Calculated properties

orthorhombic GeSe, freestanding sheet, 3 layers
functional: optB88-vdW
ionization energy: 4.75 eV
experiment: GeSe (orthorhombic (GeS-type, Pnma)): ionisation energy = 5.47 eV (photoemission)

Sn3S4Se2 in C2/m, freestanding sheet, 1 layer
functional: PBE+D3(BJ)
ionization energy: 6.15 eV